Calculated properties

| crystal | symmetry | case | functional | remark | computed electronic band gap [eV] | measured |
|---|---|---|---|---|---|---|
| monoclinic Sc4InAl2GaN8 | P2/m | +2% uniaxial strain along [010] | HSE03 | - | 1.79 | - |
| trigonal Y3ScIn4Ga4N12 | P3m1 | - | DFT-HSE06 | - | 2.41 | - |
| tetragonal InGa4P5 | I-4m2 | - | DFT-HSE06 | - | 2.19 | - |
| cubic La3Mg | Pm-3m | - | optB88-vdW | - | 0.00 | - |
| tetragonal BaTi2Sb2S | P4/mmm | - | DFT-PBE | - | 0.00 | - |
| Al2PAs | P3m1 | -3% uniaxial strain along [0001] | GLLB-SC | - | 2.72 | - |
| iron(II) chromate | - | 2D sheet, -3% uniaxial strain in its plane, at right angles to a shortest lattice vector | DFT-PBE | - | 0.00 | - |
| monoclinic mercurous sulfate | P2/c | -3% biaxial strain in the (001) plane, other dimensions held | PBE0@PBE | - | 4.01 | - |
| trigonal Mg2ZnS3 | P3m1 | - | DFT-HSE06 | - | 3.70 | - |
| monoclinic KFeTe2 | C2/c | - | DFT-PBEsol | doubtful: the gap is so narrow that the bands may be crossed or inverted | 0.07 | - |
| LaLuO3 | R-3c | - | HSE06@PBE | - | 6.29 | LaLuO3 (Pnma): optical gap 5.6 eV (at an unstated temperature, on a single crystal) |
| Be4ReGa | F-43m | +2% uniaxial strain along [111] | DFT-PBEsol | - | 0.00 | - |
| WZ aluminum arsenide | - | - | HSE06@PBE | - | 2.35 | AlAs (cubic, F-43m): band gap 2.16 eV (indirect) |
| defect chalcopyrite cadmium indium telluride | I-4 | - | DFT (LDA) | - | 0.75 | band gap 1.2 eV (295 K, photocurrent spectroscopy) |
| AsTaO4 | Cmmm | started as Cmmm | SCAN | - | 1.13 | - |
| cubic perovskite strontium zirconate | - | - | DFT-HSE06 | - | 4.91 | - |